{"compound": "triclinic C6H8O4", "space_group": "P1, No. 1", "system": "P = 4 GPa", "method": "r2SCAN+rVV10", "remark": "doubtful", "reciprocal of the direction-averaged inverse hole effective mass [mₑ]": 4.276}
{"compound": "MnNiS2O8", "space_group": "P-3m1", "method": "GGA-PBEsol", "remark": "doubtful", "reciprocal of the direction-averaged inverse hole effective mass [mₑ]": 3.507}
{"compound": "rhombohedral MgLa2SiS6", "space_group": "R-3, No. 148", "method": "GAM", "reciprocal of the direction-averaged inverse hole effective mass [mₑ]": 0.631, "G_VRH [GPa]": 17.03, "aggregate Young's modulus Y (VRH) [GPa]": 46.41, "second-order elastic constant C11 [GPa]": 95.85, "second-order elastic constant C12 [GPa]": 51.62}
{"compound": "cubic KBaP", "space_group": "F-43m, No. 216", "method": "r²SCAN", "remark": "doubtful", "reciprocal of the direction-averaged inverse hole effective mass [mₑ]": 1.333}
{"compound": "orthorhombic PbH3Br", "space_group": "Cmc2_1, No. 36", "system": "P = 2.5 GPa", "method": "r2SCAN-L", "remark": "doubtful", "reciprocal of the direction-averaged inverse hole effective mass [mₑ]": 0.949}
{"compound": "orthorhombic N", "space_group": "Immm, No. 71", "method": "r2SCAN+D3(BJ)", "remark": "doubtful", "reciprocal of the direction-averaged inverse hole effective mass [mₑ]": 5.628}
{"compound": "trigonal LiAcFeH6", "space_group": "P3m1, No. 156", "method": "GGA-PBEsol", "remark": "doubtful", "reciprocal of the direction-averaged inverse hole effective mass [mₑ]": 6.065}
{"compound": "scheelite SrWO4", "space_group": "I4_1/a, No. 88", "system": "ε_[110] = +1.5%, uniaxial", "method": "AK13", "remark": "doubtful", "reciprocal of the direction-averaged inverse hole effective mass [mₑ]": 3.288}
{"compound": "tetragonal LiYO2", "space_group": "P4/nmm, No. 129", "system": "fixed LiBiO2 cell", "method": "DFT-LDA", "remark": "doubtful", "reciprocal of the direction-averaged inverse hole effective mass [mₑ]": 3.013}
{"compound": "monoclinic Y2Zr2S7", "space_group": "C2/m, No. 12", "method": "r²SCAN", "reciprocal of the direction-averaged inverse hole effective mass [mₑ]": 0.717}
{"compound": "rhombohedral Mg2Pb3S3Se2", "space_group": "R-3m, No. 166", "method": "LDA (VWN)+SOC", "reciprocal of the direction-averaged inverse hole effective mass [mₑ]": 0.199}
{"compound": "rhombohedral Al7Sb5As2", "space_group": "R3m, No. 160", "system": "+1% isotropic strain within the (0001) plane", "method": "GGA-PBEsol", "reciprocal of the direction-averaged inverse hole effective mass [mₑ]": 0.208, "strain-induced change in total energy [meV/atom]": 1.986, "avg. in-plane stress (+ = tension) [GPa]": 1.176}
{"compound": "monoclinic SrCaSnPbTe4", "space_group": "P2/m, No. 10", "system": "ε_[010] = +3%, uniaxial", "method": "GGA-PBEsol", "reciprocal of the direction-averaged inverse hole effective mass [mₑ]": 0.270, "strain-induced change in total energy [meV/atom]": 3.904, "σ_uniaxial (tensile > 0) [GPa]": 1.263}
{"compound": "icosahedral boron arsenide (B6As)", "method": "GGA-PBEsol", "remark": "doubtful", "reciprocal of the direction-averaged inverse hole effective mass [mₑ]": 0.753}
{"compound": "triclinic CsB3S5", "space_group": "P1, No. 1", "method": "GGA-PBEsol", "reciprocal of the direction-averaged inverse hole effective mass [mₑ]": 1.813}
{"compound": "NaAgBaMnV2O8", "space_group": "P3m1", "method": "r²SCAN", "remark": "doubtful", "reciprocal of the direction-averaged inverse hole effective mass [mₑ]": 5.311}
{"compound": "tetragonal Al4As3Sb", "space_group": "P-4m2, No. 115", "method": "MS1", "reciprocal of the direction-averaged inverse hole effective mass [mₑ]": 0.272}
{"compound": "orthorhombic C6H2F2N2O", "space_group": "P2_12_12_1, No. 19", "method": "r2SCAN+D3(BJ)", "remark": "doubtful", "reciprocal of the direction-averaged inverse hole effective mass [mₑ]": 7.524}
{"compound": "monoclinic ZrS3", "space_group": "P2_1/m, No. 11", "system": "strained +6.75% in shear between [001] and [010]", "method": "r2SCAN+D3(BJ)", "remark": "doubtful", "reciprocal of the direction-averaged inverse hole effective mass [mₑ]": 1.099, "lab value": "unstrained ZrS3 (P21/m): hole mass = 0.87 m_e (along b, nano-ARPES)"}
{"compound": "CdSr2MnO5", "space_group": "Immm", "method": "GGA-PBEsol", "remark": "not the ground state; doubtful: the gap is so narrow that the bands may be inverted", "reciprocal of the direction-averaged inverse hole effective mass [mₑ]": 2.398}
{"compound": "trigonal La2SnBr2", "space_group": "P-3m1, No. 164", "method": "MVS", "reciprocal of the direction-averaged inverse hole effective mass [mₑ]": 0.724}
{"compound": "orthorhombic Rb2PdS2", "space_group": "Cmc2_1, No. 36", "method": "vdW-DF-C09", "remark": "doubtful", "reciprocal of the direction-averaged inverse hole effective mass [mₑ]": 1.664}
{"compound": "LiAgB2S4", "space_group": "I-4", "system": "+3.38% shear strain between [110] and [001]", "method": "r²SCAN", "remark": "doubtful", "reciprocal of the direction-averaged inverse hole effective mass [mₑ]": 1.086}
{"compound": "titanite-type CaGe2O5", "space_group": "C2/c, No. 15", "system": "strained +3.6% in shear between [100] and [010]", "method": "GGA-PBEsol", "reciprocal of the direction-averaged inverse hole effective mass [mₑ]": 2.645, "strain-induced change in total energy [meV/atom]": 2.247, "shearing stress [GPa]": 1.797}
{"compound": "trigonal SrGaSiH", "space_group": "P3m1, No. 156", "system": "+1.2% isotropic strain within the (10-10) plane", "method": "rev-vdW-DF2", "remark": "doubtful", "reciprocal of the direction-averaged inverse hole effective mass [mₑ]": 0.665}
{"compound": "orthorhombic Mo3WTe8", "space_group": "Imm2, No. 44", "system": "+0.75% isotropic strain within the (010) plane", "method": "r2SCAN+rVV10", "reciprocal of the direction-averaged inverse hole effective mass [mₑ]": 1.277, "strain-induced change in total energy [meV/atom]": 1.278, "avg. in-plane stress (+ = tension) [GPa]": 1.139}
{"compound": "tetragonal Al2SSe2", "space_group": "I4_1md, No. 109", "system": "ε_[110] = -3.6%, uniaxial", "method": "rSCAN", "reciprocal of the direction-averaged inverse hole effective mass [mₑ]": 0.659}
{"compound": "trigonal Mg2CdZnS4", "space_group": "P3m1, No. 156", "method": "r²SCAN", "reciprocal of the direction-averaged inverse hole effective mass [mₑ]": 0.689}
{"compound": "orthorhombic Cs2GeClBr3", "space_group": "Immm, No. 71", "system": "-2% isotropic strain within the (001) plane", "method": "GGA-PBEsol", "reciprocal of the direction-averaged inverse hole effective mass [mₑ]": 0.130, "strain-induced change in total energy [meV/atom]": 4.852, "avg. in-plane stress (+ = tension) [GPa]": -1.096}
{"compound": "BeSe", "space_group": "P-3m1", "method": "r2SCAN+D3(BJ)", "reciprocal of the direction-averaged inverse hole effective mass [mₑ]": 0.488}
{"compound": "hexagonal close-packed Ar", "system": "P = 4 GPa", "method": "r2SCAN+rVV10", "reciprocal of the direction-averaged inverse hole effective mass [mₑ]": 1.696}
{"compound": "trigonal ZrSn2SSe5", "space_group": "P3m1, No. 156", "method": "BEEF-vdW", "reciprocal of the direction-averaged inverse hole effective mass [mₑ]": 0.616}